r²SCAN+D3(BJ) predicts that TaPt (space group P4/nmm) has a volume of 16 Å^3/atom.
r2SCAN meta-GGA predicts that Pt$_{3}$CuAl$_{2}$ (space group P3m1) (biaxially strained by +2.4% in the (0001) plane) has a lowest zone-centre optic mode frequency (negative when imaginary) of 36.04 cm⁻¹.
In the lab, unstrained Cu2CdSnTe4 (I-42m) shows a highest zone-centre phonon of 196 cm⁻¹ (powder, Raman). GAM predicts that stannite Cu$_{2}$CdSnTe$_{4}$ (uniaxially strained by +2.25% along [100]) (remark: without LO-TO splitting) has a highest phonon wavenumber at q = 0 (without LO–TO splitting) of 164 cm⁻¹.
DFT (PBEsol) predicts that Mg4Al (space group I4/m) has an out-of-plane (c-axis) ρλ product of 8.818 10⁻¹⁶ Ω m².
HSE12s+SOC gives LiAg$_{2}$Si (space group Fm-3m) (constrained to the LiCu$_{2}$Si lattice) a computed electronic band gap of 0.0 eV.
SevenNet-0 (machine-learned potential) predicts that CdZn$_{3}$S$_{3}$Se (space group R3m) has a ΔE$_{f}$ of -0.7 eV atom⁻¹.
r2SCAN meta-GGA predicts that K$_{2}$TiTeO$_{6}$ (space group Fm-3m) (constrained to the K$_{2}$HfTeO$_{6}$ lattice) (remark: without LO-TO splitting) has a highest phonon wavenumber at q = 0 (without LO–TO splitting) of 723 cm⁻¹.
PBEsol on HSE06 bands + spin-orbit coupling gives TiIrZnAl (space group F-43m) a spherically averaged electron mobility μ$_{n}$ (300 K) of 31.67 cm² V⁻¹ s⁻¹ and a one-third of the trace of the hole mobility tensor at 300 K of 89.57 cm² V⁻¹ s⁻¹.
MACE-MPA-0 (machine-learned potential) gives In$_{4}$Al$_{2}$NSb$_{5}$ (space group Pm) a Voigt–Reuss–Hill shear modulus of 18.64 GPa, a Young's modulus (Voigt–Reuss–Hill average) of 49.35 GPa, a polycrystalline Poisson's ratio ν (Hill average) of 0.324, a polycrystalline longitudinal elastic wave velocity v$_{l}$ of 3.689 km s⁻¹, a transverse wave speed c$_{T}$ in a polycrystalline solid of 1.883 km s⁻¹ and a Debye temperature derived from elastic moduli of 202.4 K.
PET-OMAD-S+D3(BJ) (machine-learned potential) gives CsKCa$_{2}$Sb$_{2}$ (space group P4mm) a volume of 37 Å^3/atom.
r²SCAN+D3(BJ)-ATM predicts that Ca$_{4}$Cl$_{5}$F$_{3}$ (space group Pm) (remark: doubtful: it includes the strain energy of another functional's geometry) has a ΔE$_{f}$ of -3.3 eV atom⁻¹.
SevenNet-l3i5 (machine-learned potential) predicts that In$_{5}$NP$_{3}$As (space group Imm2) (uniaxially strained by -1% along [100]) has a volume of 24 Å^3/atom.
r2SCAN meta-GGA predicts that Ag$_{4}$Au$_{4}$Se$_{3}$S (space group Cm) has a volume of 24 Å^3/atom.
rVV10 predicts that Ta$_{2}$NbMoS$_{8}$ (space group Pmm2) has a DOS near E$_{F}$ (about ±0.4 eV) of 0.585 states/eV per atom, a Voigt–Reuss–Hill shear modulus of 26.47 GPa, a Young's modulus (Voigt–Reuss–Hill average) of 68.23 GPa and a polycrystalline Poisson's ratio ν (Hill average) of 0.289.
r2SCAN meta-GGA gives Sc$_{2}$Se$_{3}$ (space group R-3c) a lowest zone-centre optic mode frequency (negative when imaginary) of 84.84 cm⁻¹, an average lattice thermal conductivity at 300 K of 4.945 W/(m K), a κ$_{L}$ perpendicular to c at 300 K of 4.206 W/(m K), a lattice thermal conductivity parallel to c (300 K) of 6.425 W/(m K) and a lattice thermal conductivity (κ$_{xx}$ + κ$_{yy}$ + κ$_{zz}$)/3 at 300 K with one isotope per element of 5.029 W/(m K).
SCAN gives GeSi2 (space group P-3m1) a volume of 21 Å^3/atom.
In experiments on PbTiO3 (P4mm), the electronic permittivity is 7 (300 K) and the refractive index is 2.6977 (at 589 nm). DFT (PBEsol) gives tetragonal perovskite PbTiO$_{3}$ a lowest zone-centre optic mode frequency (negative when imaginary) of 93.50 cm⁻¹, a relative permittivity ε$_{r}$ (electronic contribution, averaged over directions) of 6.990, a directionally averaged long-wavelength refractive index of 2.644 and a signed birefringence (n$_{ε}$ − n$_{ω}$) of -0.106.
r2SCAN meta-GGA predicts that LiMgP (space group R-3m) has a ΔE$_{f}$ of -0.9 eV atom⁻¹.
r2SCAN meta-GGA predicts that Cs$_{3}$RbPd$_{2}$H$_{8}$ (space group P-4) has a volume of 24 Å^3/atom.
SevenNet-0 (machine-learned potential) predicts that Y$_{2}$ZnGeO$_{6}$ (space group R-3) (remark: without LO-TO splitting) has a highest phonon wavenumber at q = 0 (without LO–TO splitting) of 645 cm⁻¹.
LAK predicts that MgCd2Se3 (space group Cmc21) (-2% biaxial strain in the (001) plane) has a computed electronic band gap of 2.1 eV.
DFT (PBEsol) predicts that Sc$_{6}$Co$_{3}$In$_{2}$Ga (space group Cmmm) has a mean separation ⟨d⟩ between gallium and its 12 closest neighbors of 3.057 angstrom.
r²SCAN+rVV10 predicts that MnAl$_{2}$Te$_{4}$ (space group I-42m) ([001]–[110] shear strain: +3.38%) has a computed electronic band gap of 1.3 eV.
DFT-LDA predicts that InAl2P3 (space group Immm) has a volume of 17 Å^3/atom.
HSE06 hybrid DFT gives Ga$_{3}$AlP$_{3}$Sb (space group Amm2) a volume of 22 Å^3/atom.
SevenNet-l3i5 (machine-learned potential) gives LiSrSb (space group P-6m2) a lowest zone-centre optic mode frequency (negative when imaginary) of 67.75 cm⁻¹.
HSE06+D3(BJ) gives Y$_{2}$In$_{2}$Se$_{5}$S (space group Cm) (uniaxially strained by -3% along [001]) a computed electronic band gap of 1.3 eV.
As measured, GaAl2N3 (alloy, P63mc) has a band gap of 4.87 eV (film, optical transmittance and reflectance). HSE06 hybrid DFT gives GaAl$_{2}$N$_{3}$ (space group I-4m2) (+2.4% axial strain along [100] at fixed cross-section) a computed electronic band gap of 4.3 eV.
N12 predicts that Cs4OCl2 (space group I4/mmm) (remark: without LO-TO splitting) has a highest phonon wavenumber at q = 0 (without LO–TO splitting) of 219 cm⁻¹.
rVV10 predicts that BiSb$_{3}$S$_{4}$Te$_{2}$ (space group Cm) (uniaxially strained by +1% along [010]) has a lowest zone-centre optic mode frequency (negative when imaginary) of -25.44 cm⁻¹.
r2SCAN meta-GGA gives Ta3Ti5 (space group P4/mmm) a density of 9.306 g/cc, a mean distance to the closest neighbouring atom of 2.820 angstrom, a length of lattice vector a of 3.400 angstrom, a lattice constant c of 12.07 angstrom and a mean bond length between the Ti site and its 8 nearest neighbours of 2.847 angstrom.
PET-OMat-S (machine-learned potential) gives YPdRhGe$_{2}$ (space group I-4m2) a bulk elastic modulus of 120 GPa.